We ran r2SCAN shifted to the HSE06 gap on Li2BaNb2O7 [C2/m] and found that its refractive index at 589 nm (at 32° from a) is 2.16, its refractive index at 589 nm (along b) is 2.20 and its refractive index at 589 nm (at 49° from c) is 2.23.

When BCs3Ge2O7 [C2/c] is calculated with r²SCAN, the electron mass (at 6° from c) is 0.41 m_e, the electron mass (along b) is 0.45 m_e and the electron mass (at 6° from the normal to the bc plane) is 0.46 m_e.

We ran r²SCAN on Ba2O6TiY [Fm-3m] and found that its bulk modulus is 139 GPa.

We ran r2SCAN shifted to the HSE06 gap on NaNdO8S2 [P-1] (remark: 4f levels left out) and found that its onset of direct absorption at 1 per μm is 7.70 eV, its theoretical onset above band gap is 0.17 eV, its onset of direct absorption at 10 per μm is 8.21 eV, its direct absorption at 589 nm is 0.00 per μm and its efficiency of an ideal solar cell 0.5 μm thick by direct absorption is 0.0 %.

We ran r²SCAN on Bi2Pd8Zn [C2/m] and found that its volume is 17 Å³/atom.

When RhSbTe [Pca2_1] is calculated with r²SCAN, the shear modulus is 72.1 GPa, the Young's modulus is 178 GPa, the Poisson ratio is 0.24, the density is 8.72 g/cm³, the hydrostatic bulk modulus is 113 GPa and the universal anisotropy index is 0.20. Measurements on RhSbTe (pyrite type) find a density of 8.96 g/cm³ (298 K, X-ray density).

We ran r2SCAN+rVV10 on La4S4Te3 [C2/m] and found that its mean Bader charge (La) is 1.87 e, its mean Bader charge (Te) is -0.82 e and its mean Bader charge (S) is -1.26 e.

When C6H16Cl2GeN8 [C2/c] is calculated with r2SCAN+rVV10 shifted to the HSE06 gap, the refractive index at long wavelengths is 1.75, the electronic permittivity is 3.05, the refractive index at 589 nm is 1.78, the birefringence at long wavelengths is 0.219, the birefringence at 589 nm is 0.240 and the Abbe number is 33.

When K3La3S8U [R-3m] is calculated with r2SCAN+rVV10, the electron density of states mass is 2.9 m_e, the effective density of conduction states at 300 K is 1.2e+20 per cm³, the distance to the next conduction band of its spin is 0.21 eV, the distance to the conduction bottom of the other spin is 0.74 eV, the hole mass is 3.2 m_e and the hole density of states mass is 2.5 m_e.

We ran r2SCAN+U on Co3O14P4Zn [P2_1/c] and found that its largest spin moment within a sphere is 2.62 μB, its mean spin splitting in the top 1 eV of filled states is 0.013 eV, its mean spin splitting in the bottom 1 eV of empty states is 0.007 eV and its best other order less best altermagnet is 0.6 meV per magnetic atom.

We ran HSE06 on CaF10Mn2 [C2] and found that its theoretical band gap is 4.0 eV.

When BeF5NaSr [C2/c] is calculated with HSE06, the theoretical least direct gap is 8.57 eV and the theoretical band gap with spin-orbit coupling is 8.57 eV.

When Am3O6Ta [P2_1/c] is calculated with r²SCAN, the net spin moment (with spin-orbit coupling) is 19.53 μB per formula unit.

When BrF4Pu2 [R-3m] is calculated with r2SCAN+U, the field gradient Vzz (Br) is 2.42 ×10²¹ V/m², the field gradient's asymmetry (Br) is 0.54, the quadrupole coupling size (Br) is 18.1 MHz and the highest NQR line (Br) is 9.47 MHz.

We ran r2SCAN+rVV10 on Sb3Sr2Zn2 [C2/m] and found that its bulk modulus is 45 GPa.

We ran r²SCAN on BiPZr2 [P6_3/mmc] and found that its quadrupole coupling size (Bi) is 165 MHz, its highest NQR line (Bi) is 27.6 MHz, its field gradient Vzz (P) is 0.31 ×10²¹ V/m² and its field gradient's asymmetry (P) is 0.00.

We ran r²SCAN on Ca2NiSn3 [Fmmm] and found that its resistivity times mean free path along worst axis is 29.8 ×10⁻¹⁶ Ω m².

We ran r2SCAN+rVV10 on Sb [I4_1/amd] and found that its field gradient Vzz (Sb) is 1.21 ×10²¹ V/m², its field gradient's asymmetry (Sb) is 0.00, its quadrupole coupling size (Sb) is 15.9 MHz and its highest NQR line (Sb) is 4.78 MHz. When Sb (R-3m) is measured, the quadrupole coupling is 71.613 MHz (for Sb, for ¹²¹Sb, at 298 K, by nuclear quadrupole resonance, on a polycrystal) and the NQR frequency is 21.51 MHz (for Sb, for ¹²¹Sb, at room temperature, by pulsed nuclear quadrupole resonance, on a powder).

When O6OsRbU [Imma] is calculated with r²SCAN, the sizes of spin moments (with spin-orbit coupling, Os) is 0.94 μB and the net spin moment (with spin-orbit coupling) is 0.06 μB per formula unit.

We ran r²SCAN on CaLaMgAl [F-43m] and found that its electrons per atom (filled shells, La 5d) is 2.8, its band centre from the Fermi level (filled shells, La 5d) is -1.58 eV, its electrons per atom (filled shells, La 4f) is 0.1, its band centre from the Fermi level (filled shells, La 4f) is -0.78 eV, its electrons per atom (filled shells, Al 3p) is 2.8 and its band centre from the Fermi level (filled shells, Al 3p) is -1.38 eV.

We ran r²SCAN on Na4Tl3InO8 [R-3m] and found that its mean Bader charge (Na) is 0.87 e, its mean Bader charge (Tl) is 1.50 e, its mean Bader charge (In) is 1.88 e and its mean Bader charge (O) is -1.23 e.

We ran r2SCAN+rVV10 on C30H22N2O2S4 [P-1] and found that its field gradient Vzz (O) is -13.6 ×10²¹ V/m², its field gradient's asymmetry (O) is 0.16, its quadrupole coupling size (O) is 8.40 MHz, its highest NQR line (O) is 2.51 MHz, its field gradient Vzz (N) is -6.32 ×10²¹ V/m² and its field gradient's asymmetry (N) is 0.03.

We ran r²SCAN on PdAu2Zn2 [R-3m] and found that its bulk modulus is 141 GPa.

We ran r²SCAN on CLaMn2Si2Y [Cm] and found that its mean Bader basin volume (La) is 20.8 Å³, its mean Bader basin volume (Y) is 15.5 Å³, its mean Bader basin volume (Mn) is 13.4 Å³, its mean Bader basin volume (Si) is 22.8 Å³ and its mean Bader basin volume (C) is 15.2 Å³.

When Hf4Ir3Ni [I4/mmm] is calculated with r²SCAN, the nearest neighbours (Hf–Ir) is 2.72 Å and the nearest neighbours (Hf–Ni) is 2.80 Å.

We ran r2SCAN+rVV10 on Ac3NpRb3Se8 [R-3m] and found that its mean electron effective mass is 5.40 m_e.

We ran r2SCAN+rVV10 on BrCs2I5Ti [I4mm] and found that its electron density of states mass is 2.9 m_e, its effective density of conduction states at 300 K is 1.2e+20 per cm³, its distance to the next conduction band is 0.03 eV, its hole mass is 1.1 m_e, its hole density of states mass is 2.5 m_e and its effective density of valence states at 300 K is 9.9e+19 per cm³.

We ran r2SCAN+U on BFeMnO4 [Pnma] and found that its electron density of states mass is 7.0 m_e, its effective density of conduction states at 300 K is 4.6e+20 per cm³, its distance to the next conduction band of its spin is 0.00 eV, its distance to the conduction bottom of the other spin is 2.58 eV, its hole mass is 1.6 m_e and its hole density of states mass is 1.5 m_e.

When Ca3Pd4Y3 [Amm2] is calculated with r²SCAN, the electrons per atom (filled shells, Y 4d) is 2.0, the band centre from the Fermi level (filled shells, Y 4d) is -2.11 eV, the electrons per atom (filled shells, Pd 4d) is 9.5 and the band centre from the Fermi level (filled shells, Pd 4d) is -3.34 eV.

We ran r²SCAN on GeMn3N [I4/mcm] and found that its bulk modulus is 104 GPa.

When AuGaV [P4/nmm] is calculated with r²SCAN, the states at the Fermi level per eV per atom of its element (V 3d) is 1.19, the states at the Fermi level per eV per atom of its element (Au 5d) is 0.087, the states at the Fermi level per eV per atom of its element (Ga 4s) is 0.034 and the states at the Fermi level per eV per atom of its element (Ga 4p) is 0.23.

When BiFeO3 [R-3] is calculated with r2SCAN+U, the distance to the next valence band of its spin is 0.08 eV.